{"formula": "Ti3Pt2Bi2", "sg": "I4/mmm, no. 139", "xc": "r2SCAN+rVV10", "theoretical bandgap energy [eV]": 0.00}
{"formula": "chalcopyrite copper thiogallate", "experiment": "band gap 2.33 eV", "xc": "DFT (r2SCAN)", "theoretical bandgap energy [eV]": 1.23}
{"formula": "LiAsClF5", "sg": "P1, no. 1", "xc": "hybrid DFT (HSE06)", "theoretical bandgap energy [eV]": 5.40}
{"formula": "Zr2ON2", "sg": "Iba2, no. 45", "xc": "DFT (r2SCAN)", "theoretical bandgap energy [eV]": 2.30}
{"formula": "defect chalcopyrite zinc gallium sulfide", "xc": "r2SCAN+rVV10", "theoretical bandgap energy [eV]": 2.95}
{"formula": "Sc2Zr3Pt3", "sg": "P63/mcm, no. 193", "xc": "DFT (r2SCAN)", "theoretical bandgap energy [eV]": 0.00}
{"formula": "Th2TcCuSb4", "sg": "P-4m2, no. 115", "xc": "DFT (PBEsol)", "theoretical bandgap energy [eV]": 0.00}
{"formula": "CeRhSb", "sg": "P63/mmc, no. 194", "xc": "hybrid DFT (HSE06)", "theoretical bandgap energy [eV]": 0.00}
{"formula": "Li2CdCl4", "sg": "Cmmm, no. 65", "xc": "TASK", "theoretical bandgap energy [eV]": 6.00}
{"formula": "germanium(II) selenide", "sg": "R-3m, no. 166", "experiment": "GeSe (orthorhombic distorted rocksalt, Pnma): band gap 1.1 eV", "xc": "r2SCAN+D4", "theoretical bandgap energy [eV]": 0.18}
{"formula": "Ga2SeS", "sg": "R3m, no. 160", "xc": "HSE06+D3", "theoretical bandgap energy [eV]": 1.91}
{"formula": "LiSmCu2P2", "sg": "P-3m1, no. 164", "xc": "DFT (r2SCAN)", "remark": "4f levels left out", "theoretical bandgap energy [eV]": 0.00}
{"formula": "BeUO4", "sg": "Cmcm, no. 63", "xc": "r2SCAN+rVV10", "theoretical bandgap energy [eV]": 2.13}
{"formula": "Pb3Br7", "sg": "C2/m, no. 12", "xc": "r2SCAN+rVV10", "theoretical bandgap energy [eV]": 1.87}
{"formula": "CsFeO2", "sg": "Fd-3m, no. 227", "xc": "r2SCAN+U", "theoretical bandgap energy [eV]": 3.92}
{"formula": "YNiIn2", "sg": "Cmcm", "xc": "DFT (r2SCAN)", "theoretical bandgap energy [eV]": 0.00}
{"formula": "Sr2BiGaO6", "sg": "R-3", "xc": "DFT (r2SCAN)", "theoretical bandgap energy [eV]": 1.08}
{"formula": "KYTe2", "sg": "R-3m, no. 166", "xc": "r2SCAN+rVV10", "theoretical bandgap energy [eV]": 1.60}
{"formula": "NbON", "sg": "P4/nmm", "experiment": "NbON (P21/c): optical gap 2.1 eV (at an unstated temperature, on a film)", "xc": "r2SCAN+D4", "theoretical bandgap energy [eV]": 0.46}
{"formula": "HgSb2O6", "sg": "P-31m", "xc": "r2SCAN+rVV10", "theoretical bandgap energy [eV]": 1.16}
{"formula": "NaAs4O6Cl", "sg": "Cm, no. 8", "xc": "hybrid DFT (HSE06)", "theoretical bandgap energy [eV]": 4.60}
{"formula": "NpAl4", "sg": "Imma, no. 74", "xc": "DFT (r2SCAN)", "theoretical bandgap energy [eV]": 0.00}
{"formula": "ScAlO3", "sg": "P63/mmc", "xc": "DD-r2SCANH", "theoretical bandgap energy [eV]": 7.26}
{"formula": "Ba2H2Te", "sg": "P-3m1, no. 164", "xc": "DFT (r2SCAN)", "theoretical bandgap energy [eV]": 2.14}
{"formula": "YCuTe2", "sg": "Pnma, no. 62", "experiment": "YCuTe2 (low-temperature trigonal, P-3m1): band gap 0.6 eV (ceramic)", "xc": "DFT (r2SCAN)", "theoretical bandgap energy [eV]": 0.84}
{"formula": "Si2O3Cl2", "sg": "P321, no. 150", "xc": "hybrid DFT (HSE06)", "theoretical bandgap energy [eV]": 7.23}
{"formula": "NaCaPd2P2", "sg": "Pmc21, no. 26", "xc": "DFT (r2SCAN)", "theoretical bandgap energy [eV]": 0.00}
{"formula": "SrLa3Ga4Al2", "sg": "Pmmn, no. 59", "xc": "DFT (r2SCAN)", "theoretical bandgap energy [eV]": 0.00}
{"formula": "Ag2BeCl4", "sg": "Fd-3m", "xc": "PBE0", "theoretical bandgap energy [eV]": 4.60}
{"formula": "Ba3Ag4S5", "sg": "P63/mmc, no. 194", "xc": "hybrid DFT (HSE06)", "theoretical bandgap energy [eV]": 1.97}
{"formula": "Cs2LiAlCl6", "sg": "Fm-3m, no. 225", "xc": "r2SCAN+rVV10", "theoretical bandgap energy [eV]": 4.70}
{"formula": "ThN2H2", "sg": "Pa-3, no. 205", "xc": "hybrid DFT (HSE06)", "theoretical bandgap energy [eV]": 4.30}